[PBE+U] cubic Fe2Ir2O7 (Fd-3m): unit-cell edge length a = 9.833 angstrom
[PBEsol] monoclinic Mg2ZnO3 (C2/m), -2% isotropic strain within the (001) plane: unit-cell edge length a = 9.731 angstrom, b-axis length = 2.934 angstrom, unit-cell edge length c = 8.552 angstrom, density ρ = 4.853 g/cm3, average distance from each atom to its closest neighbor = 2.075 angstrom, d_min(Zn–first shell) = 2.091 angstrom
[MACE-MPA-0 (machine-learned potential)] trigonal ZrSiGe2 (P3m1): wavenumber of the lowest-lying optical phonon at the Brillouin zone centre (negative if imaginary) = -61.75 cm^-1
[HSE06] Ag2MgGeS4 (Fmm2) (remark: doubtful: it includes the strain energy of another functional's geometry): E − E(I-4 ordering) = 18.63 meV atom⁻¹
[HSE06] orthorhombic Ge2CO6 (C222), using the Si2CO6 cell parameters: computed electronic band gap = 5.98 eV
[PBE] monoclinic YSc2N3 (C2/m): d_min(Sc–first shell) = 2.274 angstrom, longest Sc–neighbour distance in the first coordination sphere = 2.332 angstrom
[r2SCAN+D3(BJ)] β-tetraphosphorus pentasulfide, uniaxial [001] strain of +1.5% (remark: doubtful): hole effective mass (harmonic mean over directions) = 1.861 m₀
[r2SCAN] monoclinic Sr2CuFeF9 (P21): magnetic moment per atom = 0.31 μ_B/atom
[PBE] monoclinic SnZn6SeTe6 (Cm) (remark: doubtful): CBM effective mass = 0.36 m₀
[PBE] A15 Ti3Ir (Pm-3n), -0.8% uniaxial strain along [111]: wavenumber of the lowest-lying optical phonon at the Brillouin zone centre (negative if imaginary) = 102.4 cm^-1
[WC] cubic Mn4Ni3Pd (Im-3m), using the Mn4Zn3Pd cell parameters: magnetic moment per atom = 0.00 μ_B/atom
[LDA] monoclinic Ta2WTiO8 (Pm) (remark: doubtful: it includes the strain energy of another functional's geometry): ΔHf = -2.87 eV/atom
[PET-OMat-S (machine-learned potential)] hexagonal HfZr5N6 (P-6m2), +2% isotropic strain within the (10-10) plane: volume = 12.4 Å³/atom
[PBE] tetragonal ZrWSe5 (I4mm), at 3 GPa: ΔV/V0 = -9.031 %
[PBE] orthorhombic HfZr2Ta3N6 (Pmm2), -1% isotropic strain within the (010) plane: volume = 11.2 Å³/atom
[PBE] HgMgS2 (P3m1), -2% uniaxial strain along [0001]: elastic strain energy = 2.021 meV atom⁻¹, uniaxial stress (tension positive) = -1.262 GPa
[PBEsol] HgZn3S3Se (P3m1), +3% uniaxial strain along [1-100], other dimensions held: computed electronic band gap = 0.73 eV
[PBE] orthorhombic HfTi2VS8 (Pmmm), -2% isotropic strain within the (100) plane: unit-cell edge length a = 3.535 angstrom, b-axis length = 8.195 angstrom, unit-cell edge length c = 8.237 angstrom, density ρ = 4.048 g/cm3, average distance from each atom to its closest neighbor = 2.392 angstrom, d_min(Ti–first shell) = 2.364 angstrom
[LDA] orthorhombic HfZr2O6 (Immm), at 2.5 GPa: volume = 10.4 Å³/atom
[LDA] PbHgSeTe (R3m) (remark: doubtful: it includes the strain energy of another functional's geometry): ΔHf = -0.24 eV/atom
[SevenNet-0 (machine-learned potential)] monoclinic IrPt3GeSi3 (Pm): volume = 15.6 Å³/atom
[PBE+U] monoclinic SrV2F10 (C2): computed Eg sampled on the k-grid (possibly larger than the full-zone gap, set to 0 when less than 0.1 eV) = 2.14 eV
[LDA] rhombohedral ordered Mg0.5Zn0.5Te (R-3m): electronic DOS in a window of about ±0.2 eV centered on the Fermi energy = 0.311 states/eV per atom, mean Fermi speed = 4.617 10⁵ m/s
[r2SCAN] pyrite-type silicon(IV) oxide: computed smallest direct gap = 5.353 eV; vs observed: SiO2 (P42/mnm): optical gap 8.75 eV (single crystal, 290 K, optical absorption threshold)